Cs2H2FCl3 (space group Fmm2) by HSE06 → volume 29.2 Å³ per atom
rhombohedral Zn3CdTe4 (space group R3m, #160) by PBEsol → volume 29.4 Å³ per atom
orthorhombic ZnMg2Cu3Ir6 (space group Cmm2, #35) by HSE06 → volume 14.1 Å³ per atom
Cs4H2ClBr (space group P2/m), at 6 GPa by mBEEF → volume 30.3 Å³ per atom
tetragonal Hf4CN2 (space group I-4m2, #119) by r2SCAN → volume 13.6 Å³ per atom
monoclinic Sc2Ag2S3Se (space group C2, #5), (001) in-plane biaxial strain of +1% by PET-OMAD-S (machine-learned potential) → volume 24.1 Å³ per atom
monoclinic B2Al2PAs3 (space group Cm, #8) by M06-SX → volume 17.3 Å³ per atom
Sn4Si3Ge (space group Cm) by PET-MAD-S 1.6 (machine-learned potential) → volume 27.7 Å³ per atom
tetragonal AlIn4Sb5 (space group I-4m2, #119) by PET-OMAD-S (machine-learned potential) → volume 33.4 Å³ per atom
ferroelectric NbLiO3 by PET-OMat-S+D3(BJ) (machine-learned potential) → volume 10.7 Å³ per atom; vs observed: volume 10.55 Å³/atom (diffraction)
cubic NbO (space group Pm-3m, #221) by r2SCAN → volume 12.5 Å³ per atom; vs observed: volume 12.44 Å³/atom (diffraction)
cubic Pd3ZrB (space group Pm-3m, #221) by GAM → volume 15.2 Å³ per atom